{"formula": "Zr2CoRh", "sg": "P4/mmm, No. 123", "xc": "r²SCAN", "net magnetic moment μ [μ_B/atom]": 0.38}
{"formula": "AgSnF6", "sg": "P-1, No. 2", "xc": "MACE-MPA-0 (machine-learned potential)", "atomic volume [A^3/atom]": 16.8, "lab value": "volume = 14.73 Å³/atom (diffraction)"}
{"formula": "Zr4Ta4Al3Ga", "sg": "Amm2, No. 38", "xc": "PET-OMAD-S (machine-learned potential)", "formation energy per atom [eV/atom]": -0.32}
{"formula": "BaLa2Hg3", "sg": "P4/mmm", "case": "on the lattice of CaLa2Hg3", "xc": "HSEsol", "average DOS within approximately ±0.2 eV of the Fermi level [states/eV per atom]": 0.744}
{"formula": "TiTaGaC", "sg": "P-3m1, No. 164", "case": "in the unit cell of HfTaGaC", "xc": "r²SCAN", "average DOS within approximately ±0.2 eV of the Fermi level [states/eV per atom]": 0.321}
{"formula": "VWAl", "sg": "I4mm, No. 107", "xc": "GGA-PBEsol", "lowest zone-center optical phonon frequency (negative if imaginary) [cm⁻¹]": 227.3, "phonon-induced electrical resistivity parallel to the basal plane at room temperature [μΩ·cm]": 38.08, "phonon-limited electrical resistivity ρc at room temperature [μΩ·cm]": 32.50, "total EPC strength λ": 0.389, "average distance an electron travels between collisions at room temperature [nm]": 4.777}
{"formula": "Hf2Mn3Ir", "sg": "R-3m, No. 166", "case": "(11-20) in-plane biaxial strain of -1%", "xc": "optPBE-vdW", "remark": "not the ground state; doubtful", "atomic volume [A^3/atom]": 14.9}
{"formula": "Sc2Ti2BiSb", "sg": "I4mm", "xc": "r2SCAN+rVV10", "atomic volume [A^3/atom]": 21.3}
{"formula": "SnGe4", "sg": "R3m, No. 160", "case": "1.5 GPa", "xc": "GGA-PBEsol", "remark": "without LO-TO splitting", "highest-frequency Γ mode without LO–TO splitting [cm⁻¹]": 281}
{"formula": "CdZn4S2Te3", "sg": "R3m", "xc": "WC", "calculated E_gap [eV]": 0.50}
{"formula": "ZrIrCoAl", "sg": "F-43m, No. 216", "xc": "SCAN", "average DOS within approximately ±0.2 eV of the Fermi level [states/eV per atom]": 0.242, "average vF [10⁵ m/s]": 5.310, "spin polarization near the Fermi level [%]": 99.88, "maximum local spin moment [μB]": 1.388}
{"formula": "V2HfWS8", "sg": "Pmm2, No. 25", "xc": "HSE06+D3(BJ)", "net magnetic moment μ [μ_B/atom]": 0.15}